NaAgF6 in R-3m, at 1.5 GPa / DFT (LDA) / volume per atom 11.3 Å3/atom
rhombohedral Hg3CdS3Se in R3m / hybrid DFT (HSE06) / volume per atom 26.7 Å3/atom
LaZnGa3 in I4mm / rVV10 / volume per atom 20.8 Å3/atom
Hf4C2AsSe in P-6m2 / DFT (r2SCAN) / volume per atom 15.8 Å3/atom
trigonal BGa3Al4N8 in P3m1 / DFT (r2SCAN) / volume per atom 10.3 Å3/atom
tetragonal K2PF5 in I4mm / r²SCAN+D3(BJ) / volume per atom 15.8 Å3/atom
trigonal CoCu2 in P-3m1 / DFT (LDA) / volume per atom 10.7 Å3/atom
rhombohedral NiTiSi4 in R-3m / PET-OMat-S (machine-learned potential) / volume per atom 14.8 Å3/atom
rhombohedral Ge3BiGaTe6 in R3m / vdW-DF3-opt1 / volume per atom 28.2 Å3/atom
rhombohedral ordered Hg0.6Mg0.4Se in R3m / DFT (PBEsol) / volume per atom 27.8 Å3/atom
tetragonal Pt2CaGe2 in I4/mmm / DFT (PBEsol) / volume per atom 18.7 Å3/atom
trigonal Gd3As2Bi in P-3m1 / DFT (r2SCAN) / volume per atom 27.6 Å3/atom
tetragonal NiIr in P4/mmm / optB86b-vdW / volume per atom 12.6 Å3/atom
MoTaV2Ge2 in P4mm / DFT (PBEsol) / volume per atom 14.6 Å3/atom
tetragonal In2Mg6Sr in P4/mmm / DFT (PBEsol) / volume per atom 25.4 Å3/atom
tetragonal Sc3CuAs2Te2 in P-4m2 / hybrid DFT (HSE06) / volume per atom 29.5 Å3/atom
hexagonal TlY2CsS4 in P-6m2 / hybrid DFT (HSE06) / volume per atom 27.6 Å3/atom
trigonal CdPb5S5Se in P3m1, +2% axial strain in the [0001] direction / DFT (LDA) / volume per atom 24.2 Å3/atom
rhombohedral CsBrF6 in R-3m, biaxial ε_∥ = +2.25%, (11-20) plane / DFT (r2SCAN) / volume per atom 19.3 Å3/atom; vs observed: unstrained CsBrF6 (R-3): volume = 17.48 Å³/atom (diffraction)
rhombohedral BiTl2CsF6 in R3 / PET-MAD-S 1.6 (machine-learned potential) / volume per atom 22.2 Å3/atom
Ag2InGa in P4/mmm / SG4 / volume per atom 18.2 Å3/atom
two-layer pseudowollastonite (CaSiO3) / DFT (r2SCAN) / volume per atom 13.2 Å3/atom; vs observed: volume = 13.27 Å³/atom (diffraction)
HfSnSe2Te2 in C2/m / optB88-vdW / volume per atom 30.3 Å3/atom
trigonal Ag2CaBaAs2 in P-3m1, biaxial ε_∥ = +1%, (11-20) plane / DFT (PBEsol) / volume per atom 24.3 Å3/atom
tetragonal IrMo in P4/mmm / SevenNet-l3i5 (machine-learned potential) / volume per atom 15.1 Å3/atom; vs observed: IrMo (Pmma): volume = 14.64 Å³/atom (diffraction)
AgGa3As2Te2 in P-4m2 / HISS / volume per atom 26.2 Å3/atom
rhombohedral SnCu2Sr in R-3m / DFT (r2SCAN) / volume per atom 22.8 Å3/atom
chalcopyrite CuGaTe2 in I-42d / DFT (r2SCAN) / volume per atom 27.3 Å3/atom
BaCaAs2 in P-6m2, -1% uniaxial strain along [1-100] / HSEsol+SOC / volume per atom 30.4 Å3/atom
WNiIrRh in I-4m2 / PET-OMat-S (machine-learned potential) / volume per atom 13.8 Å3/atom
rhombohedral TiAl2MgO6 in R3, -2.4% axial strain in the [0001] direction / MACE-MPA-0 (machine-learned potential) / volume per atom 9.4 Å3/atom
Cu2AuZn3 in P4/mmm / optB88-vdW / volume per atom 13.6 Å3/atom